Computed values

SnPtS2Se2, neutral Sn vacancy in a sheet, cell size N_atoms = 36 | HISS+SOC | theoretical widest DOS gap near the Fermi level E_F: 1.132 eV | theoretical E_LUMO − E_HOMO: 1.132 eV
InMnI3, (110) surface slab, with a thickness of about 8 Å, orientation given in the ordered crystal's own axes | PBEsol+DMFT (remark: not the ground state) | largest long-lived d-shell local moment in the paramagnetic state: 4.843 Bohr magnetons | maximum equal-time d-shell moment: 4.859 Bohr magnetons
SnGe5SSe5 in Pm, neutral Ge on the Se site (site 3 of 5), 24 atoms per supercell, pure elements as reference | r²SCAN | E_f: 1.66 eV
Al2S3, Zn substituting for Al (6-fold site) in a sheet, 1 in 8 | EV93 (remark: doubtful) | VBM depth below vacuum: 6.23 eV
ordered Cd0.2Hg0.8Te in I-4, Sb substituting for Te (next to 4 Hg), 1 in every 15 substituted | rVV10 (remark: doubtful) | cell spin magnetic moment: 0.493 Bohr magnetons | max. atomic spin moment m_s: 0.040 Bohr magnetons
MnNi2 in I41/amd | MEAM (force field) | c44: 85.93 GPa | ν (Hill average): 0.328 | isotropic aggregate V_P: 5.557 km s⁻¹ | v_t (polycrystal): 2.809 km s⁻¹ | elastic Debye temperature θ_D: 416.3 K
NaO in P-6m2 | PBEsol | volume per atom: 12.8 Å³/atom [experiment: NaO (P-62m): volume = 12.48 Å³/atom (diffraction)]
Y6AsN2S2 (110) in C2/m, 15.9 Å thick layer | SevenNet-0 (machine-learned potential) | surface energy per unit area: 0.62 J/m²